First-principles data

LuCu (space group Cmcm, orthorhombic) was studied in r2SCAN+rVV10, where its volume equals 19.4 Å³/atom. Within DFT (r2SCAN), Ga2Al3SeI9 (space group P1) is found to have an energy of formation of -0.70 eV/atom. When ZrO2 (P21/c) is measured, the band gap is 5.5 eV. Within DD-r2SCANH with spin-orbit coupling, monoclinic ZrO$_{2}$ is found to have a computed band gap of 5.96 eV. FeTaN$_{2}$ (space group P6$_{3}$/mmc, hexagonal) was studied in DFT (r2SCAN), where its bulk modulus equals 285 GPa. La2InO2 (space group I4/mmm) was studied in DFT (r2SCAN), where its energy of formation equals -2.66 eV/atom. Within hybrid DFT (HSE06), Ge$_{3}$AsTe$_{3}$ (space group R3m, rhombohedral) is found to have a computed least direct gap of 0.50 eV. CuTiON (space group R3m, rhombohedral) was studied in hybrid DFT (HSE06), where its computed least direct gap equals 2.42 eV. Within Boltzmann equation in PET-MAD, on a structure that the potential relaxed and DFT didn't, CsCuO (space group I4/mmm, tetragonal) (temperature: 300) is found to have a mean lattice thermal conductivity at 300 K by the Boltzmann equation in a learned potential of 1.24 W/(m K), a lattice thermal conductivity in its best direction at 300 K by the Boltzmann equation in a learned potential of 1.38 W/(m K), a lattice thermal conductivity in its worst direction at 300 K by the Boltzmann equation in a learned potential of 1.17 W/(m K), a ratio of the best direction's lattice thermal conductivity to the worst's at 300 K by the Boltzmann equation in a learned potential of 1.18, a mean lattice thermal conductivity with one isotope of each element at 300 K by the Boltzmann equation in a learned potential of 1.24 W/(m K) and a mean width of the phonons, as a share of their frequency, at 300 K by the Boltzmann equation in a learned potential of 4.39 %.